Computed values

| Compound | Symmetry | Theory | Atomic volume [Å³ per atom] | observed |
|---|---|---|---|---|
| FeCoCu | P3m1, No. 156 | PBEsol | 10.8 | - |
| MnB2 | P6/mmm | AM05 | 7.4 | volume 7.93 Å³/atom (diffraction) |